Calculated properties

Task: estimate the PBE result for WGeO4 [Pnna] (+0.5% biaxial strain in the (010) plane).
Answer: atomic volume 13.8 Å³ per atom

Task: estimate the rev-vdW-DF2 result for KCO2 [C2/m] (remark: doubtful).
Answer: hole effective mass mh* harmonically averaged over directions 4.059 m₀

Task: estimate the PET-MAD-S 1.6 (machine-learned potential) result for CaTlBi [F-43m].
Answer: elastic stiffness coefficient c11 26.14 GPa, elastic stiffness coefficient c12 41.82 GPa and elastic stiffness coefficient c44 -14.58 GPa

Task: estimate the PBE result for Ag2PtGa [F-43m] (remark: without LO-TO splitting).
Answer: maximum zone-center phonon frequency (no LO-TO splitting) 160 1/cm

Q: What does PBE give for Sr2PbTiO6 [P4/mmm]?
A: The atomic volume is 14.1 Å³ per atom.

Q: What does PBE give for GaAlSb2 [P3m1]?
A: The bulk elastic modulus is 47 GPa.

Task: estimate the PBE result for half-Heusler MnPtSn [F-43m].
Answer: ΔEf -0.34 eV/atom

Q: What does PET-MAD-S 1.6 (machine-learned potential) give for HfZrO4 [Pc]?
A: The atomic volume is 11.3 Å³ per atom.

Task: estimate the r2SCAN result for CuAu-ordered Ga2PAs [P-4m2].
Answer: calculated band-gap energy 1.54 eV
Experimentally, Ga2PAs (alloy, F-43m) has a band gap of 2.0 eV (300 K).

Q: What does PET-OMat-S (machine-learned potential) give for Hf2WMo2C5 [R-3m]?
A: The atomic volume is 11.2 Å³ per atom.

Task: estimate the PBE result for Zn2GeP2Cl2 [C2].
Answer: calculated band-gap energy 0.77 eV

Q: What does MS2 give for PdNi3GeSi3 [Pm] (-2.25% biaxial strain in the (100) plane)?
A: The DOS near EF (about ±0.2 eV) is 0.263 states/eV per atom.

Task: estimate the PET-OMAD-S+D3(BJ) (machine-learned potential) result for K3As [P63/mmc] (on the lattice of K3P).
Answer: arithmetic mean of the Voigt and Reuss shear moduli 10.24 GPa, Young's modulus (Voigt–Reuss–Hill average) 26.28 GPa, elastic stiffness coefficient c11 38.82 GPa, elastic stiffness coefficient c12 16.94 GPa, elastic stiffness coefficient c13 6.37 GPa and elastic stiffness coefficient c33 45.17 GPa

Q: What does LDA give for CdZnSe2 [P-4m2]?
A: The ΔEf is -0.58 eV/atom.

Q: What does PBEsol give for Co2GeSi [P21] (+0.5% biaxial strain in the (001) plane)?
A: The atomic volume is 11.4 Å³ per atom.

Task: estimate the PBEsol result for Sb2O3 [P-3m1].
Answer: atomic volume 13.9 Å³ per atom
When Sb2O3 (Fd-3m) is measured, the volume is 17.34 Å³/atom (diffraction).

Task: estimate the PBE result for BiFe2SbO6 [Cm] (-2% biaxial strain in the (100) plane).
Answer: atomic volume 13.9 Å³ per atom

Q: What does AM05 give for Pb2ZrTiO6 [P4mm] (-0.8% biaxial strain in the (001) plane)?
A: The E_strained − E_unstrained is 0.720 meV atom⁻¹ and the average in-plane stress (σxx + σyy)/2 (tensile > 0) is -1.045 GPa.

Task: estimate the r²SCAN+D3(BJ) result for LaYAl2O6 [R32] (+2.4% uniaxial strain along [11-20]) (remark: doubtful: the cells may differ in a second way, such as a distortion that only some of them made, so their differences needn't come from the stated change).
Answer: conduction-band effective mass 1.03 m₀

Q: What does SevenNet-0 (machine-learned potential) give for Li7HfO6 [R3]?
A: The lowest optical-branch frequency at the BZ center (negative for an imaginary mode) is 142.6 1/cm.

Task: estimate the Stillinger-Weber (force field) result for CdHg5S6 [Pm] (-1.5% biaxial strain in the (001) plane).
Answer: atomic volume 24.6 Å³ per atom

Task: estimate the PBE result for Na2Be2O3 [P21/c] (+2.25% shear strain between [001] and [010]).
Answer: calculated smallest direct gap 4.436 eV

Q: What does PBEsol give for In3GaAl2N6 [P3m1] (-3% uniaxial strain along [0001])?
A: The hole effective mass mh* harmonically averaged over directions is 0.399 m₀, the E_strained − E_unstrained is 8.759 meV atom⁻¹ and the longitudinal stress in uniaxial tension (+) or compression (−) is -6.754 GPa.

Q: What does MACE-MPA-0 (machine-learned potential) give for CoMnSb [I-4m2] (remark: not the ground state)?
A: The ΔEf is -0.14 eV/atom.